Calculated properties

SevenNet-l3i5 (machine-learned potential) predicts that TiW2HfSi4 (Pmm2) has a lowest optical phonon at the zone centre (negative if imaginary) of 43.12 cm⁻¹. rVV10 gives VTiTe4 (P2/m) a density of states within about 0.2 eV of the Fermi level of 0.584 states/eV per atom, a spin polarisation near the Fermi level of 54.71 % and a largest spin moment on one atom of 1.375 μB. PBEsol predicts that InGaO3 (R3c) has a formation energy of -1.79 eV/atom. r2SCAN gives GeSi3O8 (P-4m2) a volume of 17.8 Å³/atom. PET-OMat-S (machine-learned potential) predicts that NiS (Fm-3m) (uniaxial strain ε = +1.5% along [111]) has an energy relative to the unstrained cell of 0.528 meV/atom and a uniaxial stress, positive in tension of 0.921 GPa. PBE gives Al6N5P (P3m1) a density of states within about 0.4 eV of the Fermi level of 0.072 states/eV per atom. r2SCAN predicts that a sheet of SnPtS4 (lattice parameters set to SnPtSe4 values) has an ionization energy of 6.63 eV. PET-OMAD-S (machine-learned potential) gives SrBaHf2O6 (P4/mmm) (uniaxial ε_[110] = -1.5%, ε⊥ = 0) an energy relative to the unstrained cell of 2.943 meV/atom and a uniaxial stress, positive in tension of -4.559 GPa. rigid-ion Morse (force field) gives GeSi2O6 (C222) (+1.5% biaxial strain in the (001) plane) an energy relative to the unstrained cell of 2.696 meV/atom and a mean in-plane stress, positive in tension of 1.923 GPa. Measurements on RbO4Cl (F-43m) find a volume of 18.65 Å³/atom (diffraction). PBE predicts that RbO4Cl (F-43m) has a volume of 19.8 Å³/atom. In experiments on NbTe4 (P4/mcc), the volume is 27.67 Å³/atom (diffraction). PBE gives NbTe4 (P4/mcc) a volume of 30.5 Å³/atom. GW (G0W0@PBE) gives InGaPAs (P-4m2) (-3.6% biaxial strain parallel to (110)) a computed band gap of 0.85 eV. PET-MAD-S 1.6 (machine-learned potential) predicts that PtCuAl4 (P4/mmm) has a bulk modulus of 121 GPa. PBEsol predicts that AlAsO4 (P3_121) (biaxially strained by +4.5% in the (0001) plane, cell otherwise fixed) has a computed band gap of 3.83 eV. GFN1-xTB (tight binding) predicts that SnSi4C5 (P3m1) (uniaxial strain ε = +2% along [0001]) has a computed smallest direct gap of 2.406 eV. PBE predicts that CsRb3F2Br2 (I4/mmm) (remark: doubtful) has a hole mass (harmonic mean over directions) of 4.029 m_e. HSE06 gives LaAlS3 (I-4m2) (lattice parameters set to LaAlSe3 values) a computed band gap of 0.90 eV. SevenNet-l3i5 (machine-learned potential) predicts that Sn2ScTaO6 (P4/mmm) has a formation energy of -2.24 eV/atom. r2SCAN gives Ti5V3Si8 (Cmmm) (uniaxial strain ε = +2% along [001]) a longest distance from Si to its first shell of neighbours of 2.854 Å. PBEsol predicts that zinc blende WN has a density of states within about 0.2 eV of the Fermi level of 0.911 states/eV per atom and an energy relative to the wurtzite structure of 292.2 meV/atom. r2SCAN predicts that ilmenite AgBiO3 (uniaxial strain ε = +1.2% along [0001]) has a density of states within about 0.2 eV of the Fermi level of 0.619 states/eV per atom, an energy relative to the unstrained cell of 0.305 meV/atom and a uniaxial stress, positive in tension of 0.619 GPa. Experimentally, Ag (Fm-3m) at ambient pressure has a = 4.08 Å (photographic X-ray diffraction) and a density of 10.5 g/cm³ (pure). PBE gives Ag (under an applied pressure of 2.5 GPa) a lattice constant a of 4.112 Å, a density of 10.31 g/cm³, a mean distance to the nearest neighbour of 2.907 Å, a shortest distance from Ag to its first shell of neighbours of 2.907 Å, a longest distance from Ag to its first shell of neighbours of 2.907 Å and a change in volume of -2.561 %. In the lab, Ga3AlN4 (alloy, P63mc) shows a band gap of 3.95 eV (film, 106 nm, 300 K, spectroscopic ellipsometry). r2SCAN+D3(BJ) gives Ga3AlN4 (P-43m) a computed smallest direct gap of 2.733 eV. GW (G0W0@PBE) predicts that InGa5P3As3 (P3m1) (at 4.5 GPa) has a computed smallest direct gap of 1.600 eV. In experiments on PbZrO3 (Pbam), the volume is 14.27 Å³/atom (100 K, diffraction). revTPSS gives cubic PbZrO3 (Pm-3m) a volume of 14.4 Å³/atom. rigid-ion Morse (force field) gives Mg2TiSiO6 (R3) (uniaxial strain ε = +1% along [0001]) a lowest optical phonon at the zone centre (negative if imaginary) of 194.7 cm⁻¹. r2SCAN predicts that PbTiO2S (P4/mmm) has a lowest optical phonon at the zone centre (negative if imaginary) of -314.0 cm⁻¹. r2SCAN gives a sheet of Sb2AsPSe8 a computed smallest direct gap of 0.755 eV. PBE gives LiHo4Fe4Cu3 (P6_3mc) a lattice constant a of 8.425 Å and a lattice constant c of 7.016 Å. PET-OMAD-S (machine-learned potential) predicts that Hf3VAlSi3 (Pm) has a volume of 16.3 Å³/atom. Measurements on ReO3 (P6322) find a = 4.85, c = 4.48 Å (powder X-ray diffraction). Measurements on ReO3 (Pm-3m) find a density of 7.4 g/cm³. PBEsol gives ReO3 (P6_322) a lattice constant a of 4.848 Å, a lattice constant c of 4.446 Å, a density of 8.597 g/cm³, a mean distance to the nearest neighbour of 1.888 Å, a shortest distance from Re to its first shell of neighbours of 1.888 Å and a longest distance from Re to its first shell of neighbours of 1.888 Å. PBE+U gives Cu2CoNiF6 (R-3) a net magnetic moment of 0.10 μB/atom.